* In₃Al₂P₅(112̄0) surface (space group R3m, rhombohedral), t_film = 6.1 Å: AM05 calculated smallest valence-to-conduction band gap at the same k-point 0.697 eV [observed: In3Al2P5 (alloy, P63mc): band gap = 2.23 eV (nanostructure, 300 K, photoluminescence)]
* Nb4CN2 (space group I-4m2), (100) surface, 4.4 Å film: DFT-PBE average DOS within approximately ±0.2 eV of the Fermi level 0.588 states/eV per atom
* A15 Ti₃Au, point defect Ti_Au⁰, 32-atom supercell, Ti-rich conditions: DFT-PBEsol E_form 0.61 eV
* InGaO₃, thin (100)-oriented layer, approximately 13 Å thick, indexed in the ordered unit cell, with Sc on the outermost In sites: DFT-PBEsol mean nearest-neighbor separation 1.895 angstrom, z_max − z_min of the atomic positions 10.38 angstrom, shortest interatomic distance between a substituted site and the remainder of the film 2.010 angstrom
* Be₃MgO₄ (space group I4̄2m, tetragonal), point defect Cu_Mg, substitution level 1/8: DFT (r2SCAN) substitution energy E_sub 4.83 eV
* α-ThSi2-type SrSi₂(110) surface, t_film = 6.2 Å: PET-OMat-S (machine-learned potential) surface energy γ 0.65 J/m2
* YScInN₃(100) surface (space group C2/m, monoclinic), t_film = 14.7 Å: PET-OMat-S (machine-learned potential) surface energy γ 2.14 J/m2
* CaAlSi, thin (112̄0)-oriented layer, approximately 10 Å thick, indexed in the unit cell of the ordered structure: DFT-PBE average DOS within approximately ±0.2 eV of the Fermi level 0.458 states/eV per atom
* cubic perovskite RbMgF₃, point defect V_Mg⁰, relative to the pure elements, supercell of 35 atoms: DFT-PBE E_form 11.81 eV
* Zr₂N₂ClBr (space group R3m, rhombohedral): PET-OMat-S+D3(BJ) (machine-learned potential) second-order elastic constant C44 7.20 GPa, ν_VRH 0.307
* Hf₂ZrSe₆ (space group R3̄, rhombohedral), point defect V_Hf⁰, supercell size: 36 atoms: PBE+D3(BJ) average outward movement of the atoms coordinating the defect site -0.007 angstrom, maximum host-atom displacement 0.072 angstrom
* alpha-WSi₂, point defect Ga_Si, dopant: Ga, 5.56%: DFT-PBEsol cell parameter a 3.205 angstrom, length of lattice vector c 7.860 angstrom, mean distance between the dopant and its 10 nearest neighbours 2.639 angstrom, ΔV_atom/V_atom 0.608 %
* Ca2Pb3Sn2Sb (space group P-4m2): DFT (r2SCAN) (remark: doubtful: it includes the strain energy of another functional's geometry) E_mix (ref. Ca₂Pb₃Sn₃ and Ca₂Pb₃Sb₃, both P4̄m2) 1.473 meV atom⁻¹
* Co(111) surface (space group Fm3̄m, cubic), t_film = 15.9 Å: DFT (r2SCAN) (remark: doubtful) average DOS within approximately ±0.2 eV of the Fermi level 2.187 states/eV per atom
* Th₈Cd₃Cu (space group P422, tetragonal), point defect Al_Cd (site 3 of 3), substitution level 1/6: DFT (r2SCAN) average DOS within approximately ±0.4 eV of the Fermi level 1.097 states/eV per atom
* Ca₂N(112̄0) surface (space group R3̄m, rhombohedral), t_film = 10.7 Å: WC average DOS within approximately ±0.2 eV of the Fermi level 0.358 states/eV per atom
* BiSbS₂I₂ (space group Pmc2₁, orthorhombic): PET-MAD-S 1.6+D3(BJ) (machine-learned potential) ΔHf -0.61 eV atom⁻¹
* CrTiHfN₃(010) surface (space group Imm2, orthorhombic), t_film = 6.5 Å: HSE03 (remark: doubtful) magnetic moment 0.44 μ_B/atom
* HfPtSeSTe₂, 2D sheet: DFT-PBE mixing energy relative to isostructural HfPtS₂Te₂ and HfPtSe₂Te₂ sheets -22.09 meV atom⁻¹
* L21 Co₂FeSi, point defect V_Co⁰, supercell size: 32 atoms: DFT-PBEsol average outward movement of the atoms coordinating the defect site -0.099 angstrom, maximum host-atom displacement 0.141 angstrom
* beta-Ge₃N₄ (space group P6₃/m, hexagonal), point defect V_Ge⁰, supercell size: 28 atoms: hybrid DFT (HSE06) total spin magnetic moment of the cell 4 Bohr magnetons, largest on-site spin moment 0.806 Bohr magnetons
* WMoN₂(100) surface (space group Imm2, orthorhombic), t_film = 8.6 Å: optB88-vdW electron work function 4.77 eV
* SnGeSeTe (space group R3m, rhombohedral): DFT-PBEsol (remark: without LO-TO splitting) top zone-centre optical mode 165 cm^-1
* W₅Mo₂(001) surface (space group C2/m, monoclinic), t_film = 5.3 Å: optB88-vdW calculated energy gap 0.00 eV